DFT results

Crystal & Space group & System & expt. & Method & Result \\
\hline
C₇H₅Br₂NO₂ & P1̄ & -1.5% [001] uniaxial strain & - & r2SCAN+D3(BJ) & distance from Br to its farthest first-shell neighbor 1.897 Å \\
WCr2PtC & P4/mmm & +1% biaxial strain in the (001) plane & - & HISS & net spin moment 0.07 Bohr magnetons per atom \\
CdO₆Sn₄Zn & Pm & - & - & MACE-MPA-0 (machine-learned potential) & bulk modulus B 20 GPa \\
Cs₂HgSe₂ & C2/m & (001) in-plane biaxial strain of +2.4%, no out-of-plane cell relaxation & - & PBEsol & hole effective mass (harmonic mean over directions) 1.075 m_0; E_strain 3.940 meV atom⁻¹; direction-averaged in-plane stress σ_ip (positive for tension) 0.674 GPa \\
NbO₁₂Sb₆ & R3̄ & at the lattice parameters of NbBi₆O₁₂ & - & HSE06 & computed band gap E_g 0.00 eV \\
Mg₃O₆W & R3 & - & - & TASK & computed minimum direct band gap 4.315 eV \\
Mn₂N & Pbcn & FM spin arrangement & - & PBEsol & net spin moment 1.19 Bohr magnetons per atom \\
CrN₄RuW₂ & P3m1 & - & - & rMS-RPBEl & DOS near E_F (about ±0.2 eV) 0.588 states/eV per atom \\
O₃Os & P6/mmm & - & - & MACE-MPA-0 (machine-learned potential) & softest optical mode frequency at q = 0 (negative if unstable) 215.6 cm⁻¹ \\
Rb4IrO4 & C2/m & - & - & PBEsol & largest on-site spin moment 1.132 μ_B \\
CuO₈Zn₇ & P4/mmm & - & - & PBEsol & θ_D from elastic constants 473.8 K \\
LiGaGeO4 & I-4 & - & - & HSE06 & computed band gap E_g 5.20 eV \\
C₃Ge₅PbSi₇ & R3m & under an applied pressure of 12 GPa & - & OFR2 & DOS near E_F (about ±0.4 eV) 0.119 states/eV per atom \\
Ag₃As₂CsRb₂ & R3̄m & - & - & r2SCAN & formation enthalpy -0.46 eV atom⁻¹ \\
Br₆IrK₂ & Fm3̄m & - & - & PET-OMat-S (machine-learned potential) & Hill-averaged shear modulus G_H 4.29 GPa; polycrystalline Young's modulus (Hill) 11.47 GPa; elastic constant C11 14.66 GPa; elastic constant C12 10.40 GPa; elastic constant C44 6.83 GPa; ν_H 0.338 \\
Ge₂V & I4/mmm & - & - & r2SCAN & density ρ 7.502 g/cc; ⟨d_NN⟩ 2.638 Å; lattice parameter a 3.259 Å; c-axis length 8.180 Å; mean distance d_avg of the 10 nearest atoms from the V site 2.677 Å \\
Ti4NiAg & P4/mmm & +1% biaxial strain in the (110) plane & - & HSE06 & computed band gap E_g 0.00 eV \\
AgZn & Fd3̄m & - & AgZn (Pm-3m): volume = 15.72 Å³/atom (diffraction) & PET-MAD-S 1.6 (machine-learned potential) & V/N 15.8 Å³/atom \\
CdNi2 & Pnma & - & - & r2SCAN & DOS near E_F (about ±0.4 eV) 0.947 states/eV per atom; spin polarization near the Fermi level -38.39 %; Hill-averaged shear modulus G_H 54.49 GPa; polycrystalline Young's modulus (Hill) 145.5 GPa; largest on-site spin moment 0.279 μ_B; ν_H 0.335 \\
Co₂InNi₂U & Pm & - & - & SevenNet-0 (machine-learned potential) & shear sound speed (polycrystalline) 1.508 km s⁻¹; θ_D from elastic constants 210.9 K \\
Be₂MgTe₆Zn₃ & P3m1 & - & - & r2SCAN & V/N 27.4 Å³/atom \\
AgAl₄Ba₂Mg & C2/m & +0.8% [010] uniaxial strain & - & r2SCAN & DOS near E_F (about ±0.2 eV) 0.599 states/eV per atom; E_strain 0.474 meV atom⁻¹; uniaxial stress (tension positive) 0.544 GPa \\
F₆PbRh & R3̄ & - & - & SevenNet-l3i5 (machine-learned potential) & Hill-averaged shear modulus G_H 11.46 GPa; polycrystalline Young's modulus (Hill) 28.44 GPa; elastic constant C11 28.42 GPa; elastic constant C12 4.53 GPa; elastic constant C13 17.30 GPa; elastic constant C33 45.42 GPa \\
Li₇Pt & Fm3̄m & (001) plane strained biaxially by +1% & - & MS-B86bl & E_strain 0.127 meV atom⁻¹; direction-averaged in-plane stress σ_ip (positive for tension) 0.322 GPa \\